With GGA-PBEsol, we obtain for Rh2RuSc3 [P-3m1] a longitudinal speed of sound in a polycrystal of 5.714 km/s, a transverse speed of sound in a polycrystal of 3.021 km/s and an elastic Debye temperature of 398.8 K. Calculations on AlBN2 [P-4m2] (at 2.5 GPa) with GGA-PBEsol (remark: without LO-TO splitting) yield a highest zone-center phonon of 1072 cm⁻¹. With SCAN0, we obtain for Ga4HgAs4S [R3m] a computed band gap of 1.85 eV. With GGA-PBEsol, we obtain for aluminum orthovanadate (AlVO4) [P2/c] a lowest optical phonon at the zone centre (negative if imaginary) of 129.0 cm⁻¹, a mean electronic relative permittivity of 6.958 and a long-wavelength refractive index (mean over directions) of 2.638. In the lab, LaCuOS (P4/nmm) shows a band gap of 3.1 eV. With LDA, we obtain for lanthanum copper oxysulfide (LaCuOS) [P4/nmm] a computed band gap of 1.54 eV. With PET-OMat-S (machine-learned potential), we obtain for SnPd2Ca [R-3m] (+3% uniaxial strain parallel to [1-100]) a lowest optical phonon at the zone centre (negative if imaginary) of 69.49 cm⁻¹. With rev-vdW-DF2, we obtain for WYN3 [R3c] a volume of 12.1 Å³ per atom. Measurements on NbP2 (C2/m) find a density of 5.392 g/cm³ (X-ray). With r²SCAN, we obtain for niobium diphosphide (NbP2) [P6/mmm] a density of 5.808 g/cm³, a mean distance to the nearest neighbour of 2.539 Å, a lattice constant a of 4.156 Å, a lattice constant c of 2.960 Å and a mean distance from the P site to its 3 nearest neighbours of 2.399 Å. In experiments on unstrained Mg2SiO4 (forsterite), the refractive index is 1.67 (at 589 nm, single value for birefringent crystal). Calculations on dimagnesium silicate (Mg2SiO4) [Cmc21] (biaxial ε∥ = +1.2%, (001) plane) with r²SCAN yield a lowest optical phonon at the zone centre (negative if imaginary) of 98.37 cm⁻¹, a mean electronic relative permittivity of 3.100 and a long-wavelength refractive index (mean over directions) of 1.761. With r²SCAN, we obtain for ZrTi3C4 [Pmmm] a phonon-limited resistivity at 300 K of 16.9 μΩ cm. With r²SCAN, we obtain for Zn2PtTi3 [P4mm] a bulk modulus of 143 GPa. With r²SCAN, we obtain for CdHgZnTe3 [Pmm2] a volume of 32.9 Å³ per atom.